| compound | symmetry | system | functional | volume per atom [Å³/atom] | experiment |
|---|---|---|---|---|---|
| ordered Sn0.5Si0.5O2 | P-6m2 | - | rigid-ion Morse (force field) | 22.5 | - |
| SrZrNi4P4 | C2/m | -1.5% isotropic strain within the (100) plane | PET-OMat-S (machine-learned potential) | 13.9 | - |
| TaW2N3 | C2/m | at 7.5 GPa | PET-MAD-S 1.6 (machine-learned potential) | 10.3 | - |
| Pb2Sn2S2TeSe | Pmm2 | - | MACE-MPA-0 (machine-learned potential) | 30.1 | - |
| ferroelectric RbH2PO4 | - | - | r2SCAN meta-GGA | 13.3 | volume 13.04 Å³/atom (diffraction) |
| Sc2AlBN4 | Pm | - | r2SCAN meta-GGA | 10.0 | - |
| defect chalcopyrite CdAl2Se4 | - | +1.6% isotropic strain within the (001) plane | DFT (PBEsol) | 25.6 | unstrained CdAl2Se4 (I-4): volume 25.20 Å³/atom (diffraction) |
| GeSi3C3Sn | P3m1 | uniaxial strain ε = +1.6% along [11-20] | DFT (PBE) | 14.4 | - |